First-principles data

Crystal	Space group	System	expt.	Functional	Calculated band gap Eg [eV]
CGe3	Pmmn	-	-	DFT-r2SCAN	0.00
Ni2Cu13	P-1	-	-	SOGGA	0.00
ordered Hf0.25Ti1.75N (010)	Imm2	6.9 Å thick	-	DFT-HSE06	0.00
MgSbAs	Cmc21	-	-	sX-LDA	0.00
ordered YPt2In0.5Al0.5	-	slab model of the (10-10) surface, approximately 8 Å thick, with Co on the outermost Pt sites	-	DFT-HSE06	0.00
YCuS2 (11-20)	P3m1	7.7 Å thick	-	MS1	1.91
Na2Li2SrP2 (11-20)	R-3m	8.8 Å thick	-	rev-vdW-DF2	0.84
alpha-Sr2VO4 (100)	I4/mmm	9.4 Å thick	Sr2VO4 (I4/mmm): band gap 0.2 eV (film, optical conductivity)	DFT-r2SCAN	0.00
Ti6C2N (100)	P42/mnm	9.9 Å thick	-	DFT-HSE06	0.00
rock-salt VN	Fm-3m	-	band gap 0 eV (NaCl type, a metal, no gap)	SCAN	0.00
CsBeF3	P212121	-	-	DFT (LDA)	6.55
Cr2Rh3Zn (101)	P4/mmm	5.7 Å thick	-	PBEsol+DMFT	0.00
Ag2HgSnS2Se2	P1	-	-	TPSSh	0.55
HfNbAg	P4/nmm	-	-	HSEsol	0.00
CrB-type NbB	Cmcm	(100) surface, 8.2 Å film	bulk NbB (Cmcm): band gap 0 eV (a metal, no gap)	DFT-r2SCAN	0.00
Sr2Rh3Sb4 (001)	Fmmm	13.3 Å thick	-	DFT-HSE06	0.00